First-principles data

WC run on SnCuPF (space group P4/mmm) finished: density of states within about 0.2 eV of the Fermi level = 0.139 states/eV per atom, shear modulus (Hill average) = 38.62 GPa, Young's modulus (Hill average) = 99.66 GPa, elastic constant C11 = 106.5 GPa, elastic constant C12 = 41.89 GPa, elastic constant C13 = 40.45 GPa
DFT (LDA) run on Ca3SnSe4 (space group Pmmm) finished: formation energy = -1.7 eV per atom
DFT-PBEsol run on HfNiSi4 (space group P2/c), at 12 GPa finished: lattice constant a = 5.531 Å, lattice constant b = 4.681 Å, lattice constant c = 6.038 Å, density = 7.463 g/cm³, mean distance to the nearest neighbour = 2.448 Å, shortest distance from Ni to its first shell of neighbours = 2.348 Å
DFT-PBE run on MnCu3 (space group Cmmm) (remark: not the ground state) finished: density of states within about 0.2 eV of the Fermi level = 0.460 states/eV per atom, mean Fermi velocity = 4.384 10⁵ m/s, spin polarisation near the Fermi level = -29.38 %, largest spin moment on one atom = 3.182 μB
DFT-PBEsol run on ScTiCu2 (space group P4/mmm), -2.4% equibiaxial strain in (001) finished: magnetic moment = 0.1 μB per atom
DFT-r2SCAN run on ordered Mg0.4Zn0.6O (space group Cm), -1.5% (001) biaxial strain, out-of-plane dimension fixed finished: electron effective mass = 0.28 electron masses
DFT-PBE run on MoTaN2 (space group P-6m2) finished: volume = 10 Å³ per atom
RPBE run on TiVGe2 (space group Pmm2) finished: density of states within about 0.2 eV of the Fermi level = 0.664 states/eV per atom, mean Fermi velocity = 3.951 10⁵ m/s
DFT-r2SCAN run on anatase IrO2 (space group I41/amd) finished: density = 10.13 g/cm³, mean distance to the nearest neighbour = 1.988 Å, lattice constant a = 3.903 Å, lattice constant c = 9.655 Å, shortest distance from Ir to another atom = 1.988 Å; vs observed: IrO2 (tetragonal, P42/mnm): density 11.66 g/cm³
SCAN run on WSSe, sheet, +2% biaxial strain in its plane finished: energy relative to the unstrained cell = 12.37 meV/atom, mean in-plane stress, positive in tension = 3.234 N/m
DFT-PBE run on TaMo (space group Cmmm) finished: volume = 17 Å³ per atom
DFT-PBE run on B2 NiAl, -2.4% strain applied along the [001] axis finished: density = 5.903 g/cm³, mean distance to the nearest neighbour = 2.502 Å, shortest distance from Ni to its first shell of neighbours = 2.502 Å, longest distance from Ni to its first shell of neighbours = 2.502 Å, mean transverse strain = 0.997 %; vs observed: unstrained NiAl (Pm-3m): density 5.86 g/cm³
DFT-r2SCAN run on HfZr2Nb2N5 (space group R3m), -1% strain applied along the [0001] axis finished: density of states within about 0.2 eV of the Fermi level = 0.341 states/eV per atom, energy relative to the unstrained cell = 1.095 meV/atom, uniaxial stress, positive in tension = -2.862 GPa
MACE-MPA-0 (machine-learned potential) run on ordered CuIn0.5Al0.5Se2 (space group P-3m1) finished: elastic constant C44 = 1.52 GPa, Poisson's ratio (Hill average) = 0.407
DFT-PBEsol run on ordered Ba0.5Sr0.5TiO3 (space group P4/mmm), constrained to the BaSrHf2O6 lattice (remark: doubtful) finished: hole mass (harmonic mean over directions) = 1.266 m_e
PET-OMat-S (machine-learned potential) run on β-Fe2PO5 (space group I41/amd), -0.5% strain applied along the [110] axis finished: volume = 11 Å³ per atom; vs observed: unstrained Fe2PO5 (I41/amd): volume 11.08 Å³/atom (293 K, diffraction)
DFT-r2SCAN run on H2MnFeO4 (space group Pmc21) finished: formation energy = -1.6 eV per atom
HSE03 run on WZ InP finished: calculated smallest direct gap = 1.106 eV; vs observed: InP (P63mc): band gap 1.42 eV (nanostructure, 300 K, photoluminescence)
DFT-PBE run on K2Mn2O3 (space group P21/c), -2.25% biaxial strain in the (100) plane finished: longest distance from O to its first shell of neighbours = 2.140 Å, strain normal to the (100) plane = 2.396 %
r2SCAN+rVV10 run on Y2InBN4 (space group Cm) finished: calculated smallest direct gap = 0.490 eV
MACE-MPA-0 (machine-learned potential) run on ordered Mg0.5Cd0.25Zn0.25O (space group P4mm) finished: bulk modulus = 120 GPa
MACE-MPA-0 (machine-learned potential) run on GaScAl2O6 (space group Pmma), ordering with Pmma symmetry, 67% of pairs unlike finished: formation energy = -2.9 eV per atom
DFT (LDA) run on SbVBi2I2 (space group P-6m2) (remark: doubtful: it includes the strain energy of another functional's geometry) finished: formation energy = 0.1 eV per atom
DFT-PBE run on ordered Hf0.5Zr0.5O2 (space group P-4m2), +1.2% equibiaxial strain in (001) finished: volume = 12 Å³ per atom
DFT-PBEsol run on defect chalcopyrite CdGa2Se4, +2% (110) biaxial strain, out-of-plane dimension fixed finished: electron effective mass = 0.13 electron masses; vs observed: unstrained CdGa2Se4 (I-4): electron mass 0.14 m_e (single crystal, 13 K, analysis of measured exciton spectra)
DFT-PBE run on ordered Sn0.25Ge0.75S0.5Se0.5 (space group Imm2), at 2 GPa finished: volume = 22 Å³ per atom
GFN1-xTB (tight binding) run on GaAs (space group I4mm), at 1.5 GPa finished: volume = 21 Å³ per atom; vs observed: GaAs (F-43m) at ambient pressure: volume 22.59 Å³/atom (diffraction)
MACE-MPA-0 (machine-learned potential) run on Hg4Sn2S5Te (space group P3m1), at 0.5 GPa finished: volume = 24 Å³ per atom
PBE+D3(BJ) run on Sb4Se3SI4 (space group Pm), +1% strain applied along the [100] axis finished: longest distance from Se to its first shell of neighbours = 2.802 Å, mean transverse strain = -0.215 %
DFT-PBEsol run on Ba3HfPb2O9 (space group Amm2) finished: formation energy = -2.3 eV per atom
HSE06+D3(BJ) run on ordered Cs0.5K0.5Br (space group P-3m1), +0.75% equibiaxial strain in (0001) finished: calculated band gap = 5.5 eV
DFT-PBE run on MoCo (space group R-3m), +0.75% biaxial strain in the (0001) plane finished: volume = 14 Å³ per atom